DFT results

## karrooite (MgTi₂O₅) (Cmcm, orthorhombic)
TASK results
TASK-calculated energy separation between the lowest direct gap and the fundamental gap: 0.05 eV

## YNb₃O₉(001) surface (Pmc2₁, orthorhombic)
DFT-r2SCAN results
E_surf: 0.93 J/m^2

## Ti₂CoAl₈ (P4/mmm, tetragonal)
DFT-r2SCAN results
bulk modulus K: 120 GPa

## Ca6SnO8 (Fm-3m)
Boltzmann equation in r2SCAN results
coherence fraction κC/(κP + κC) at 300 K from r2SCAN BTE calculations: 4.38 %
κL,max/κL,min at 300 K (r2SCAN, BTE): 1.00
lattice contribution to the thermal conductivity along the least conducting axis at 300 K, calculated by solving the BTE with the r²SCAN functional: 8.66 W/mK
r2SCAN average phonon linewidth-to-frequency ratio at 300 K: 1.7 %
orientation-averaged phonon thermal conductivity at 300 K from r²SCAN Boltzmann transport calculations: 8.66 W/mK

## Zr₂TaTe₆ (C2/m, monoclinic)
DFT-r2SCAN results
bulk modulus K: 21 GPa

## Ruddlesden-Popper Ba₃Zr₂S₇ (I4/mmm, tetragonal)
DFT-HSE06 results
calculated smallest direct band-gap energy Eg,dir: 1.61 eV
calculated electronic band gap Eg with SOC included: 1.27 eV
lab value: Ba3Zr2S7 (P42/mnm): band gap = 1.28 eV (single crystal, 295 K, photoluminescence peak)

## Ti₂Sn₃O₁₀ (P4̄2₁m, tetragonal)
DFT-HSE06 results
calculated bandgap: 3.37 eV

## hexagonal InGaO₃ (P6₃/mmc, hexagonal), temperature: 300, grain: 20, mass of: In, mass: 42.3
Boltzmann equation in r2SCAN, with In's mass set to 42.3 results
directionally averaged κL at 300 K from the r2SCAN phonon BTE with one element's mass altered: 24.94 W/mK
largest eigenvalue of κ_lat (r2SCAN, phonon BTE, T = 300 K, one element's mass altered): 26.52 W/mK
lattice thermal conductivity along the least conductive direction at 300 K (BTE, r2SCAN, one element's atomic mass modified): 21.77 W/mK
ratio of maximum to minimum directional lattice thermal conductivity at 300 K from the Boltzmann transport equation with r2SCAN and an altered atomic mass for one element: 1.22
mean phonon thermal conductivity of the isotopically pure crystal at 300 K from the Boltzmann transport equation in r2SCAN, with the mass of one element altered: 25.13 W/mK
mean phonon Γ/ω at 300 K (r2SCAN BTE, atomic mass of one species altered): 1.41 %

## HfZrS2 (R-3m)
r2SCAN+rVV10 results
formation enthalpy: -1.46 eV per atom

## Cd2Ta2O7 (Fd-3m), element: Cd
r2SCAN, harmonic results
one-dimensional root-mean-square displacement of cadmium at 298 K from r2SCAN: 0.110 angstrom

## DyBi₂O₄Cl (P4/mmm, tetragonal)
r2SCANh results
remark: 4f levels left out
calculated bandgap: 2.48 eV

## InSiSe₃ (P3̄1m, trigonal)
DFT-HSE06 results
calculated smallest direct band-gap energy Eg,dir: 2.05 eV

## La₅As₄S (I4/m, tetragonal), spin-orbit: if heavy
DFT-r2SCAN results
electrical resistivity due to phonon scattering at 300 K in the direction of highest conductivity (r²SCAN plus any spin-orbit coupling correction): 26.51 μΩ·cm
ρ_max/ρ_min over directions (r2SCAN, SOC-corrected where applicable): 1.04
phonon-limited resistivity at 77 K from the Ziman formula (r2SCAN, including any spin-orbit correction): 4.22 μΩ·cm
phonon-limited TCR at 300 K (r2SCAN, including any SOC correction): 0.360 % per K
Drude relaxation time at 300 K (r2SCAN, with any spin-orbit correction): 20.4 fs
plasma frequency ωp (r²SCAN, with any spin-orbit correction): 2.97 eV

## InSnSe (R3̄m, rhombohedral)
r2SCAN+rVV10 results
bulk modulus K: 33 GPa

## MgIrO₄ (Cmmm, orthorhombic), double counting: following, bands: r2scan, kelvin: 600, wavelength: 633
r2SCAN+DMFT at 600 K with no U on the anions, paramagnetic, from the conductivity under 0.5 eV results
DMFT plasma frequency from the optical conductivity below 0.5 eV: 1.94 eV

## Na₃Sn₄S₈ (P2/m, monoclinic)
r2SCAN+rVV10 results
atomic volume: 23.1 A^3/atom

## MgAl2GeN4 (Pmn21), (120) surface
DFT-r2SCAN results
E_surf: 2.14 J/m^2

## wurtzite ZnS
AMSET (on r2SCAN's bands) results
photodiode electron mobility μn: 293.0 cm2/V·s
μh (photodiode): 22.5 cm2/V·s

## Ta₇W (R3̄m, rhombohedral)
r2SCAN+rVV10 results
atomic volume: 17.6 A^3/atom

## Bi2MoO6 (Cmce)
HSE06 with spin-orbit coupling results
calculated bandgap: 1.02 eV
lab value: Bi2MoO6 (Pca21): band gap = 2.7 eV (approximate value)

## Ba₂BiInSe₅ (Cmc2₁, orthorhombic)
r2SCAN+rVV10 results
formation enthalpy: -1.45 eV per atom

## IOF3 (P212121)
HSE06+D3 results
remark: with a line 76% as strong at 649 cm⁻¹
HSE06 Raman shift of the most intense line above 50 cm⁻¹: 788 cm-1

## CuGeAsTe (R3m, rhombohedral)
DFT-HSE06 results
net spin moment: 0.00 μB per atom

## Mg₃Nb₂O₈ (I4₁/a, tetragonal)
G0W0 with spin-orbit coupling results
calculated bandgap: 5.91 eV